Simulation summary

We ran PBEsol on orthorhombic TiTaMo$_{4}$ (Cmmm, no. 65) and found that its density of states N(E) averaged over approximately E$_{F}$ ± 0.2 eV is 0.574 states/eV per atom, its shear modulus (VRH average) is 109.9 GPa, its Young's modulus (Voigt–Reuss–Hill average) is 285.6 GPa, its VRH Poisson's ratio is 0.299, its longitudinal wave speed c$_{L}$ in a polycrystal is 5.952 km s⁻¹ and its polycrystalline shear wave velocity is 3.185 km s⁻¹. We ran r2SCAN on the (100) surface plane of tetragonal SrCuGa$_{2}$Al (I-4m2, no. 119) (10.5-Å-thick slab) and found that its E$_{vac}$ − E$_{F}$ is 3.75 eV. We ran HSE06+D3 on monoclinic ordered MoS$_{1.25}$Se$_{0.5}$Te$_{0.25}$ (Pm, no. 6) and found that its average volume per atom is 19.3 Å³/atom. When orthorhombic CaGeO$_{3}$ perovskite is calculated with PBEsol, the heat of formation is -2.36 eV per atom. Experimentally, CaGeO3 (P-1) has a formation enthalpy of -1280 kJ/mol (298 K, thermochemical tables). We ran r2SCAN+SOC on the (100) surface plane of tetragonal NbCu$_{2}$ (I4/mmm, no. 139) (6.8-Å-thick slab) and found that its E$_{vac}$ − E$_{F}$ is 4.30 eV. When hexagonal Nb$_{3}$S$_{4}$ (P6$_{3}$/m, no. 176) is calculated with r2SCAN+SOC, the density of states N(E) averaged over approximately E$_{F}$ ± 0.4 eV is 0.417 states/eV per atom. When rhombohedral Co$_{3}$CuS$_{8}$ (R-3, no. 148) is calculated with HISS, the density of states N(E) averaged over approximately E$_{F}$ ± 0.4 eV is 0.270 states/eV per atom. We ran SCAN+rVV10 on Co on the Mn site in cubic VMoMn$_{4}$ (F-43m, no. 216) (on 1 of 16 sublattice sites) (remark: doubtful: it includes the strain energy of another functional's geometry) and found that its energy of substitution is -0.08 eV. When the (110) surface plane of tetragonal VPtGa (I4mm, no. 107) (3.9-Å-thick slab) is calculated with PBEsol, the density of states N(E) averaged over approximately E$_{F}$ ± 0.2 eV is 1.021 states/eV per atom. We ran MACE-MPA-0 (machine-learned potential) on tetragonal RhCu$_{2}$In (I-4m2, no. 119) and found that its average volume per atom is 14.8 Å³/atom. We ran GFN1-xTB (tight binding) on Mo on the W site (next to 6 S) in orthorhombic NbW$_{3}$S$_{6}$Se$_{2}$ (Imm2, no. 44) (on 1 of 6 sublattice sites) and found that its density of states N(E) averaged over approximately E$_{F}$ ± 0.4 eV is 0.445 states/eV per atom. We ran PBEsol on the (11-20) surface plane of rhombohedral InAl$_{3}$BAs$_{5}$ (R3m, no. 160) (3.9-Å-thick slab) and found that its surface formation energy is 0.47 J/m2. We ran WC on the (100) surface of CaAl2Se4 (I422) (14.9 Å film) and found that its calculated energy gap is 2.71 eV. When monoclinic Ce$_{2}$Br$_{5}$ (P2$_{1}$/m, no. 11) is calculated with r2SCAN, the max. atomic spin moment m$_{s}$ is 1.324 μB. We ran LDA on a neutral Fe self-interstitial in tetragonal LaFeSi$_{3}$ (I4mm, no. 107) (25 atoms per supercell, pure elements as reference) (remark: doubtful: it includes the strain energy of another functional's geometry) and found that its formation enthalpy is 0.00 eV. When the (11-20) surface of TiCoAl2 (R-3m) (5.5 Å film) is calculated with PBEsol, the E$_{vac}$ − E$_{F}$ is 3.90 eV.